As measured, bulk CuInSe2 (I-42d) has a band gap of 1.03 eV. HSEsol predicts that the (110) surface of chalcopyrite copper indium diselenide (6.1 Å film) has a calculated bandgap of 1.42 eV.
PBE predicts that the (11-20) surface of Ga3Al2P4As (space group R3m) (3.9 Å film) has a calculated bandgap of 1.98 eV.
As measured, bulk NbAs (I41md) has a band gap of 0 eV (metallic, no gap). rev-vdW-DF2 predicts that the (100) surface of niobium arsenide (space group I4₁md, No. 109) (8.6 Å film) has a calculated bandgap of 0.00 eV.
HSEsol predicts that InAl3N4 (space group P3m1) has a calculated bandgap of 2.56 eV.
LDA predicts that CsCl-type cobalt monosilicide has a calculated bandgap of 0.00 eV.
PW91 gives a (001) film of TiC (about 9 Å thick, with Hf for the outermost Ti) a calculated bandgap of 0.00 eV.
PBE gives the (010) surface of ordered Hf₀.₅Ti₀.₅WO₄ (space group Cmmm, No. 65) (10.3 Å film) a calculated bandgap of 0.00 eV.
Experiment gives bulk CuSbS2 (Pnma) a band gap of 1.5 eV (approximate). HSE06 predicts that the (010) surface of chalcostibite copper antimony disulfide (9.6 Å film) has a calculated bandgap of 1.47 eV.
Experimentally, ScN (Fm-3m) has a band gap of 0.9 eV. HSE06 gives rock-salt ScN (space group Fm-3m) a calculated bandgap of 0.93 eV.
PBE gives the (110) surface of rock salt tin arsenide (space group Fm3̄m, No. 225) (10.1 Å film) a calculated bandgap of 0.00 eV.
PBE gives the (100) surface of ordered Sn₀.₂₅Si₀.₂₅Ge₀.₅ (space group Pmn2₁, No. 31) (10.3 Å film, hydrogen-capped) a calculated bandgap of 0.93 eV.
PBEsol gives rhodium aluminide (space group R3̄m, No. 166) a calculated bandgap of 0.00 eV.
Measurements on bulk NiTe2 (P-3m1) find a band gap of 0 eV (a metal, no gap). PBE gives the (10-10) surface of 1T-NiTe2 (space group P-3m1) (16.6 Å film) a calculated bandgap of 0.00 eV.
PBE+D3(BJ) predicts that BiCl₄Li (space group C2/m, No. 12) has a calculated bandgap of 2.84 eV.
In experiments on MoSeS (Janus 1H monolayer, P3m1), the optical gap is 1.75 eV (monolayer, 77 K, photoluminescence). PBE gives a freestanding sheet of molybdenum sulfide selenide (space group P3̄m1, No. 164) (2 layers) a calculated bandgap of 1.21 eV.
When YNbO4 (C2/c) is measured, the band gap is 4.4 eV (transmittance). HSE06@PBE predicts that yttrium niobate (space group Imm2, No. 44) has a calculated bandgap of 5.83 eV.